| Compound | Symmetry | Case | measured | Method | Volume [Å³/atom] |
|---|---|---|---|---|---|
| Mg3BN3 | P4/mmm | (001) biaxial strain, ε = +2% | unstrained Mg3BN3 (P63/mmc): volume 12.46 Å³/atom (diffraction) | MACE-MPA-0 (machine-learned potential) | 11.2 |